Calculated properties

- Mg$_{6}$SSe$_{2}$Te$_{3}$ in Pm, #6, (100) in-plane biaxial strain of -1.2%: PET-OMAD-S (machine-learned potential) V/N 28 Å³/atom
- Ga$_{2}$ZnSeSTe$_{2}$ in P1, no. 1: HSE theoretical bandgap 2.2 eV
- AgCaScF$_{6}$ in P3, #143: GGA-PBEsol wavenumber of the lowest-lying optical phonon at the Brillouin zone centre (negative if imaginary) 17.12 cm⁻¹, mean electronic dielectric constant ε$_{∞}$ 3.115, orientationally averaged refractive index in the long-wavelength limit 1.765, double refraction (n$_{e}$ − n$_{o}$) 0.043
- Ba3Lu2O7 in I4/mmm, +1% biaxial strain in the (110) plane: HSE N(E) within ~0.4 eV of E$_{F}$ 0.712 states/eV per atom, E(ε) − E(0) 1.864 meV atom⁻¹, mean in-plane stress (negative in compression) 1.645 GPa
- Fe$_{3}$GaSi$_{2}$ in P6/mmm, #191: TM net magnetization 0.0 μB/atom
- In$_{2}$BiSe in R$\bar{3}$m, #166, fixed In$_{2}$BiTe cell: GGA-PBEsol theoretical bandgap 0.0 eV
- Sr2IrPtIn4 in Amm2: r²SCAN enthalpy of formation -0.7 eV atom⁻¹
- BaHSI in P63mc: r²SCAN theoretical minimum direct band gap 4.343 eV
- ordered Ge$_{0.25}$Sn$_{0.625}$Si$_{0.125}$ in Cmm2, #35, +3% (001) biaxial strain, out-of-plane dimension fixed: GFN1-xTB (tight binding) (remark: doubtful: it relaxed to a cell whose proportions differ from the given one's by over 8%; without LO-TO splitting) highest Γ-point phonon frequency 343 cm⁻¹
- SrCa$_{2}$Al$_{2}$As$_{4}$ in C2/m, #12: GGA-PBEsol theoretical bandgap 0.2 eV
- TaZnGa$_{2}$ in P4/mmm, #123: GGA-PBEsol (remark: without LO-TO splitting) highest Γ-point phonon frequency 221 cm⁻¹
- SrLaAg$_{2}$Ga$_{2}$ in P$\bar{3}$m1, #164: r²SCAN enthalpy of formation -0.4 eV atom⁻¹
- Ag$_{4}$SrAs$_{2}$ in R$\bar{3}$m, #166: AM05 enthalpy of formation -0.3 eV atom⁻¹
- AgBC$_{4}$N$_{4}$ in P$\bar{4}$3m, #215, uniaxial [111] strain of +2.25%, laterally clamped: GGA-PBEsol E(ε) − E(0) 1.488 meV atom⁻¹, longitudinal stress in uniaxial tension (+) or compression (−) 1.143 GPa
- La$_{3}$Al in I4/mmm, #139: WC N(E) within ~0.2 eV of E$_{F}$ 1.235 states/eV per atom, ⟨v$_{F}$⟩ 3.883 10⁵ m/s
- N$_{2}$SeS$_{2}$O$_{2}$ in C2/c, #15, P = 1.5 GPa: r2SCAN+D3(BJ) a 15.96 Å, unit-cell edge length b 4.332 Å, length of lattice vector c 6.634 Å, mass density 2.977 g/cm3, mean nearest-neighbour distance 1.536 Å, shortest Se–neighbor distance in the first coordination shell 1.810 Å
- HfV$_{2}$ in I4/mmm, #139: r²SCAN electrical resistivity at 300 K 45 μΩ-cm; vs experiment: HfV2 (Fd-3m): resistivity = 70 μΩ cm (polycrystal, 293 K, four-probe)
- B3N2As in I-4m2, +0.75% uniaxial strain along [110]: r²SCAN V/N 8 Å³/atom
- CdS in R3m, #160, (0001) in-plane biaxial strain of +1.5%: GGA-PBEsol wavenumber of the lowest-lying optical phonon at the Brillouin zone centre (negative if imaginary) 30.39 cm⁻¹
- KNa$_{4}$CuO$_{2}$Se in P4/mmm, #123, -3% [001] uniaxial strain: N12 E(ε) − E(0) 5.455 meV atom⁻¹, longitudinal stress in uniaxial tension (+) or compression (−) -2.951 GPa
- ZnSiSb2 in Pna21: PET-MAD-S 1.6 (machine-learned potential) enthalpy of formation 0.0 eV atom⁻¹
- Zr$_{2}$CS MAX phase, +3% (10$\bar{1}$0) biaxial strain, out-of-plane dimension fixed: revTPSS N(E) within ~0.2 eV of E$_{F}$ 0.221 states/eV per atom
- AgInSn in Amm2, #38: HISS theoretical bandgap 0.0 eV
- ordered Sn$_{0.5}$Ge$_{0.25}$Si$_{0.25}$ in P3m1, #156: PET-OMat-S (machine-learned potential) wavenumber of the lowest-lying optical phonon at the Brillouin zone centre (negative if imaginary) 16.91 cm⁻¹